DFT results

formula, space group, theory, result, experimental value
cubic triiron aluminide (Fe3Al), No. 225, r2SCAN+D4, a-axis lattice constant 5.767 angstrom, "a = 5.78 Å (DO3, given for 25-35 at.% Al)"
ThSi2-type barium digermanide, No. 141, SCAN, volume per atom 28.1 Å³ per atom, volume 27.93 Å³/atom (diffraction)
CsGdCdSe3, Cmcm, LDA, spin magnetic moment μ_S on the gadolinium atom 6.86 Bohr magnetons, -
B2 TiOs, Pm-3m, rev-vdW-DF2, ΔE_f -0.72 eV/atom, -
orthorhombic ferrous sulfate (FeSO4), No. 62, PBE+U, ΔE_f -1.74 eV/atom, FeSO4 (phase not stated): formation enthalpy -928.4 kJ/mol (298 K)
rutile titanium dioxide, -, rVV10, volume per atom 10.7 Å³ per atom, volume 10.40 Å³/atom (diffraction)
pyrochlore yttrium dititanate, -, rev-vdW-DF2, elastic constant C33 344 GPa; elastic constant C44 99.8 GPa; elastic constant C66 99.8 GPa, "C44 97.2 GPa (at room temperature, by resonant ultrasound spectroscopy, on a single crystal)"
spinel magnesium chromite, -, MS2, spin magnetic moment μ_S on the chromium atom 2.37 Bohr magnetons, "ordered moment 2.63 μB (for Cr, 4.2 K)"
zinc-blende mercury telluride, -, PBE0, a-axis lattice constant 6.557 angstrom, "a = 6.46 Å (zincblende, ambient conditions)"
AlB2-type YB2, P6/mmm, HSEsol, volume per atom 11.8 Å³ per atom, volume 12.12 Å³/atom (diffraction)
cubic yttrium scandium aluminum garnet (Y3Sc2Al3O12), No. 230, BEEF-vdW, a-axis lattice constant 12.457 angstrom, a = 12.271 Å (garnet)
gahnite (zinc aluminate), -, PBE0, static k value 8.6, static permittivity 8.5 (microwave dielectric measurement)